{"formula": "Ba2AlSbO6", "sg": "No. 123", "xc": "r²SCAN", "formation energy [eV/atom]": -2.6}
{"formula": "PbMnPAs", "sg": "No. 156", "xc": "PBE", "calculated band gap [eV]": 0.0}
{"formula": "CdHgAsF", "sg": "No. 160", "xc": "PBEsol", "density of states within about 0.2 eV of the Fermi level [states/eV per atom]": 0.261, "mean Fermi velocity [10⁵ m/s]": 4.170}
{"formula": "ordered AlP0.5Sb0.5", "sg": "No. 160", "case": "-2.4% biaxial strain in the (11-20) plane", "xc": "PET-OMAD-S (machine-learned potential)", "energy relative to the unstrained cell [meV/atom]": 10.70, "mean in-plane stress, positive in tension [GPa]": -2.979}
{"formula": "ordered Ge0.25Si0.75O2", "sg": "No. 65", "case": "+0.8% biaxial strain in the (001) plane", "xc": "LDA", "calculated band gap [eV]": 3.7}
{"formula": "Be7Nb3Ni4", "sg": "No. 63", "xc": "PBE", "largest spin moment on one atom [μB]": 0.000}
{"formula": "α-GeTe", "sg": "R3m", "case": "+0.75% biaxial strain in the (0001) plane", "xc": "PBE", "lattice constant a [Å]": 4.258, "lattice constant c [Å]": 10.84, "density [g/cm³]": 5.858, "mean distance to the nearest neighbour [Å]": 2.862, "shortest distance from Te to its first shell of neighbours [Å]": 2.862, "longest distance from Te to its first shell of neighbours [Å]": 2.862, "experiment": "unstrained GeTe (R3m): density = 6.2 g/cm³ (approximate); unstrained GeTe (rhombohedral, R3m): a = 4.156, c = 10.663 Å (hexagonal axes)"}
{"formula": "rutile titania", "case": "-3% biaxial strain in the (001) plane, other dimensions held", "xc": "GFN1-xTB (tight binding)", "remark": "without LO-TO splitting", "highest zone-center phonon [cm-1]": 751, "experiment": "unstrained TiO2 (rutile, P42/mnm): highest zone-centre phonon = 826 cm⁻¹ (Raman)"}
{"formula": "InAlPAs", "sg": "Pmm2", "xc": "LDA", "volume [Å³/atom]": 24}
{"formula": "CaPbP", "sg": "No. 187", "xc": "PBE", "density of states within about 0.2 eV of the Fermi level [states/eV per atom]": 0.398, "mean Fermi velocity [10⁵ m/s]": 6.173}
{"formula": "BAl3As4", "sg": "No. 38", "xc": "PBEsol", "formation energy [eV/atom]": -0.2}
{"formula": "fcc elemental silver", "xc": "PBEsol", "Poisson's ratio (Hill average)": 0.367, "longitudinal speed of sound in a polycrystal [km/s]": 3.923, "transverse speed of sound in a polycrystal [km/s]": 1.800, "elastic Debye temperature [K]": 236.7, "experiment": "Poisson's ratio = 0.37 (polycrystal, 295 K), longitudinal speed of sound = 3640 m/s, transverse speed of sound = 1.66 km/s (polycrystal), Debye temperature = 225 K (compiled low-temperature limit)"}
{"formula": "cubic ZrO2", "sg": "Fm-3m", "case": "at 16 GPa", "xc": "rigid-ion Morse (force field)", "lowest optical phonon at the zone centre (negative if imaginary) [cm⁻¹]": 498.9}
{"formula": "TaRuN", "sg": "No. 129", "xc": "PET-OMat-S (machine-learned potential)", "remark": "without LO-TO splitting", "highest zone-center phonon [cm-1]": 578}
{"formula": "Sn2Si3CGe4", "sg": "No. 44", "xc": "PET-OMAD-S (machine-learned potential)", "formation energy [eV/atom]": 0.3}
{"formula": "beta-trisilicon tetranitride", "case": "-1.6% biaxial strain in the (0001) plane", "xc": "GFN1-xTB (tight binding)", "energy relative to the unstrained cell [meV/atom]": 7.516, "mean in-plane stress, positive in tension [GPa]": -6.731}
{"formula": "Ba2H6CoO6", "sg": "P21/c", "case": "+2.4% biaxial strain in the (010) plane", "xc": "PBE", "largest spin moment on one atom [μB]": 2.447, "energy relative to the unstrained cell [meV/atom]": 2.356, "mean in-plane stress, positive in tension [GPa]": 1.355}
{"formula": "Ca2ZrHfO6", "sg": "P4mm", "xc": "PBE", "static dielectric constant": 43}
{"formula": "BaFeO3", "sg": "No. 221", "case": "+0.75% shear strain between [001] and [110]", "xc": "LDA", "density of states within about 0.2 eV of the Fermi level [states/eV per atom]": 0.243, "spin polarisation near the Fermi level [%]": -28.71, "largest spin moment on one atom [μB]": 2.694, "energy relative to the unstrained cell [meV/atom]": 0.264, "shear stress [GPa]": 0.971}
{"formula": "Mo3ReS5Se3", "sg": "No. 8", "case": "-2.4% biaxial strain in the (100) plane", "xc": "PBE+D3(BJ)", "longest distance from Mo to its first shell of neighbours [Å]": 2.551, "strain normal to the (100) plane [%]": 0.974}
{"formula": "HfWTi2O8", "sg": "No. 6", "xc": "SevenNet-0 (machine-learned potential)", "lowest optical phonon at the zone centre (negative if imaginary) [cm⁻¹]": -153.3}
{"formula": "ordered AlP0.6As0.2Sb0.2", "sg": "No. 160", "xc": "r²SCAN", "hole mass (harmonic mean over directions) [m_e]": 0.291}
{"formula": "ordered CuCl0.5Br0.5", "sg": "No. 156", "case": "+1.6% biaxial strain in the (0001) plane", "xc": "GFN1-xTB (tight binding)", "calculated band gap [eV]": 1.8}
{"formula": "ordered Mg0.75Zn0.25O", "sg": "No. 47", "case": "-3% uniaxial strain along [100]", "xc": "HSE06@PBE", "calculated smallest direct gap [eV]": 5.444}